Computed values

Crystal	Space group	System	experiment	Method	Result
MoSiC2(11-20) surface	R3m	slab thickness = 4.7 Å	-	PBE	surface energy σ 1.8 J m⁻²
HfZr2N3	P-6m2	W incorporated on the Hf sublattice (WHf), doped with 25% tungsten	-	r²SCAN	average DOS within approximately ±0.4 eV of the Fermi level 0.284 states/eV per atom
ordered Ta0.5Nb0.5(010) surface	Cmmm	slab thickness = 4.6 Å	-	PBEsol	mean nearest-neighbour (NN) spacing 2.688 angstrom; film thickness t from the outermost nuclear positions 2.154 angstrom; smallest interatomic separation 2.672 angstrom
AlGa2N3	Imm2	neutral Al vacancy, 30-atom cell	AlGa2N3 (alloy, P63mc): band gap 4.09 eV (film, photoluminescence peak)	r²SCAN	calculated widest DOS gap near the Fermi level E_F 1.556 eV; calculated highest occupied to lowest unoccupied eigenvalue gap 0.628 eV
Cd2HgSeTe2	P3m1	(11-20) surface, 4.5 Å film	-	HSE06	electron affinity (EA) 3.5 eV
Ruddlesden-Popper Ba2SnO4(001) surface	I4/mmm	slab thickness = 19.9 Å	-	HSE06@PBE	calculated bandgap energy 4.0 eV
ε-AuSn2(100) surface	-	slab thickness = 3.5 Å	-	PBE	E_vac − E_F 4.4 eV
Si3C2Ge	I-4m2	(100) surface, 9.8 Å film	-	PBE	E_vac − E_F 4.5 eV